[rVV10] triclinic Sn4SSe3 in P-1, triclinic (remark: doubtful: the k-mesh, or the interpolation on it, may be too coarse): volume = 27.8 Å³ per atom
[DFT-PBE] B20 cobalt monosilicide in P213, cubic: volume = 10.9 Å³ per atom
[MACE-MPA-0 (machine-learned potential)] orthorhombic WVC in Pmn21, orthorhombic, uniaxial strain ε = -0.8% along [100]: volume = 11.7 Å³ per atom
[vdW-DF] Zn2SSe in R-3m: volume = 19.0 Å³ per atom
[DFT (LDA)] cubic GaAgPtMn in F-43m, cubic: volume = 14.4 Å³ per atom
[DFT-PBEsol] tetragonal Al8Mn4Zr in I4/mmm, tetragonal, at p = 4 GPa: volume = 13.5 Å³ per atom
[DFT-PBEsol] Pb5C4Ge in P3m1, at 2 GPa: volume = 20.2 Å³ per atom
[DFT-PBEsol] trigonal Zn4S3Se in P3m1, trigonal, +0.5% (0001) biaxial strain: volume = 20.1 Å³ per atom
[DFT (LDA)] C15 Ni2Hf in Fd-3m, cubic: volume = 12.8 Å³ per atom [experiment: volume = 13.72 Å³/atom (diffraction)]
[PBE+D3(BJ)] monoclinic W4S5Te3 in Pm, monoclinic, at p = 1 GPa: volume = 19.5 Å³ per atom
[vdW-DF-cx] InGaAlSb3 in Imm2: volume = 31.6 Å³ per atom
[PET-OMAD-S (machine-learned potential)] orthorhombic Ta2TiSi6 in C222, orthorhombic: volume = 14.2 Å³ per atom
[EAM (force field)] orthorhombic CuNi in Cmmm, orthorhombic, at p = 6 GPa: volume = 11.1 Å³ per atom
[GFN1-xTB (tight binding)] wurtzite CuCl in P63mc: volume = 20.9 Å³ per atom [experiment: volume = 21.25 Å³/atom (diffraction)]
[SevenNet-l3i5 (machine-learned potential)] tetragonal RuTiSr2O6 in P4/mbm, tetragonal, -2% (001) biaxial strain: volume = 12.1 Å³ per atom
[DFT-PBEsol] monoclinic AlIn3As4 in Cm, monoclinic: volume = 26.6 Å³ per atom
[PET-OMAD-S (machine-learned potential)] monoclinic In4S5Se in C2, monoclinic, uniaxial strain ε = +1% along [100]: volume = 22.6 Å³ per atom
[rev-vdW-DF2] monoclinic PbV2O6 (lead metavanadate) in C2/m, monoclinic, +0.5% (001) biaxial strain: volume = 14.3 Å³ per atom
[DFT-PBEsol] ZrNb2MoN4 in P-3m1, -1% biaxial strain in the (11-20) plane: volume = 10.6 Å³ per atom
[DFT-PBEsol] hexagonal TaSiC2 in P63mc, hexagonal: volume = 12.2 Å³ per atom
[PBE+D3(BJ)] monoclinic TiZrSe4 in P2/m, monoclinic, -1.5% (100) biaxial strain: volume = 21.9 Å³ per atom [experiment: unstrained TiZrSe4 (P2/m): volume = 23.13 Å³/atom (diffraction)]
[DFT-PBE] monoclinic hafnium oxide in P21/c, monoclinic, uniaxial strain ε = +3% along [010]: volume = 11.7 Å³ per atom [experiment: unstrained HfO2 (P21/c): volume = 11.53 Å³/atom (diffraction)]
[PET-OMat-S (machine-learned potential)] monoclinic SnGe3Si2N8 in Pm, monoclinic, +0.5% (001) biaxial strain: volume = 12.6 Å³ per atom
[PBE+rVV10L] hexagonal MoN (molybdenum mononitride) in P63/mmc, hexagonal, -2% (0001) biaxial strain: volume = 9.7 Å³ per atom [experiment: unstrained MoN (P63mc): volume = 10.01 Å³/atom (diffraction)]